Crystal & Space group & Method & Remark & Result & observed \\
\hline
Sn2CuAuPd & P3m1, #156 & PET-OMat-S (machine-learned potential) & - & elastic stiffness constant C44 13.94 GPa; Hill-averaged Poisson ratio 0.407; isotropic aggregate V_P 3.315 km s⁻¹; transverse wave speed c_T in a polycrystalline solid 1.314 km s⁻¹; θ_D^el 163.8 K & - \\
Al2Ga3P3N2 & R3m, #160 & DFT (PBEsol) & - & elastic stiffness constant C44 46.83 GPa; Hill-averaged Poisson ratio 0.284; theoretical Vickers hardness (H_v, empirical model) 8.049 GPa; isotropic aggregate V_P 6.732 km s⁻¹; transverse wave speed c_T in a polycrystalline solid 3.696 km s⁻¹; θ_D^el 483.4 K & - \\
V3TaTi4C4 & R3m, #160 & PET-OMAD-S (machine-learned potential) & doubtful: the cell is unstable against strain in DFT & elastic stiffness constant C44 41.14 GPa; Hill-averaged Poisson ratio 0.406; isotropic aggregate V_P 5.742 km s⁻¹; transverse wave speed c_T in a polycrystalline solid 2.282 km s⁻¹; θ_D^el 334.4 K & - \\
NbB4 & P63/mmc, #194 & SevenNet-l3i5 (machine-learned potential) & - & elastic stiffness constant C44 87.10 GPa; Hill-averaged Poisson ratio 0.285; isotropic aggregate V_P 9.238 km s⁻¹; transverse wave speed c_T in a polycrystalline solid 5.064 km s⁻¹; θ_D^el 804.6 K & - \\
SnSiC & P-3m1, #164 & HSE06 hybrid DFT & - & elastic stiffness constant C44 53.71 GPa; Hill-averaged Poisson ratio 0.220; isotropic aggregate V_P 6.461 km s⁻¹; transverse wave speed c_T in a polycrystalline solid 3.873 km s⁻¹; θ_D^el 490.0 K & - \\
Mg2SrP2O8 & R-3, #148 & SevenNet-0 (machine-learned potential) & - & elastic stiffness constant C44 37.64 GPa; Hill-averaged Poisson ratio 0.228; isotropic aggregate V_P 5.955 km s⁻¹; transverse wave speed c_T in a polycrystalline solid 3.534 km s⁻¹; θ_D^el 511.5 K & - \\
VNb4 & R-3m & PET-OMAD-S (machine-learned potential) & - & elastic stiffness constant C44 29.03 GPa; Hill-averaged Poisson ratio 0.443; isotropic aggregate V_P 4.514 km s⁻¹; transverse wave speed c_T in a polycrystalline solid 1.448 km s⁻¹; θ_D^el 192.1 K & V0.2Nb0.8 (alloy, Im-3m): Debye temperature = 275 K (calorimetric, low-temperature specific heat) \\
Ta2W5Nb & I4/mmm, #139 & PET-OMAD-S (machine-learned potential) & - & elastic stiffness constant C44 81.87 GPa; Hill-averaged Poisson ratio 0.350; isotropic aggregate V_P 4.513 km s⁻¹; transverse wave speed c_T in a polycrystalline solid 2.169 km s⁻¹; θ_D^el 286.3 K & - \\